Simulation summary

* chalcostibite CuSbS2 (space group Pnma): r2SCAN meta-GGA static k value 21.3 [lab value: static permittivity 100 (295 K, at 10 GHz, along chain axis)]
* cubic perovskite potassium trifluorocobaltate(II): r2SCAN+rVV10, with PBEsol+U's ε∞ static k value 7.0 [lab value: static permittivity 7.04 (capacitance at 100 kHz)]
* bismuth manganese trioxide (space group C2/c, #15): PBE+U static k value 42.3 [lab value: static permittivity 18.5 (monoclinic distorted perovskite, single crystal, 300 K, infrared reflectivity)]
* CaTa4O11 (space group P6322): r2SCANh static k value 35.9 [lab value: static permittivity 52.3 (along c, LCR meter)]
* double perovskite AlCa2O6Ta: r2SCAN+D3 static k value 20.4 [lab value: Ca(Al0.5Ta0.5)O3 (alloy, perovskite, P21/c): static permittivity 20 (ceramic, microwave frequency)]
* α-stannous sulfide: DFT (PBEsol) static k value 44.9 [lab value: static permittivity 32 (orthorhombic, distorted NaCl)]
* monoclinic gallium sesquioxide: HSEsol static k value 10.5 [lab value: static permittivity 9.93]
* Sr2YNbO6 (space group P21/c): r2SCANh static k value 29.6 [lab value: static permittivity 32 (ceramic, microwave frequency)]
* CaO5Te2 (space group P2_1/c, #14): r2SCANh static k value 12.2 [lab value: CaO5Te2 (phase not stated): static permittivity 19.3 (ceramic, at 10 GHz)]
* ceria (ceric oxide): r2SCAN+rVV10 static k value 27.3 [lab value: static permittivity 26 (bulk)]
* elemental silicon: PBE+D3 static k value 12.9 [lab value: static permittivity 11.8 (pure)]
* TmFeO3 (space group Pnma): DFT (PBEsol) static k value 58.5
* wakefieldite (yttrium vanadate): r2SCAN0 static k value 10.6 [lab value: static permittivity 9.9 (polycrystal, microwave dielectric measurement)]
* B2 caesium chloride: r2SCAN+D4 static k value 7.2 [lab value: static permittivity 6.95]
* Nd2Ti2O7 (space group P21): PBE0 static k value 36.0 [lab value: static permittivity 36.5 (ceramic, at 9.1 GHz)]
* 1:2 ordered perovskite barium magnesium niobium oxide: r2SCANh static k value 37.4 [lab value: static permittivity 33 (hexagonal perovskite, ceramic, at 1 kHz)]
* alpha-germanium(II) selenide: r2SCAN+rVV10 static k value 19.1
* cochromite (cobalt(II) chromite): r2SCAN+rVV10, with HSE06's ε∞ static k value 10.4
* monocalcium gallate (space group Pna2_1, #33): HSEsol static k value 11.3 [lab value: CaGa2O4 (phase not stated): static permittivity 10.6 (ceramic, at microwave frequency, sintered at 1275 C)]
* wolframite-type magnesium molybdate: r2SCAN+D3 static k value 14.2 [lab value: MgMoO4 (C2/m): static permittivity 7.07 (ceramic, microwave frequency)]
* tetraboron carbide (space group Cm, #8): DFT (PBE) static k value 8.2 [lab value: B4C (rhombohedral, R-3m): static permittivity 10]
* ZnMoO4 (space group P-1): DFT (PBEsol) static k value 9.1 [lab value: static permittivity 8.67 (ceramic, microwave frequency)]
* BiTaO4 (space group Pnna): B3LYP static k value 43.8 [lab value: BiTaO4 (phase not stated): static permittivity 43.5 (ceramic, at microwave frequency)]
* BiMg2O6V (space group Pnma, #62): B3LYP static k value 11.5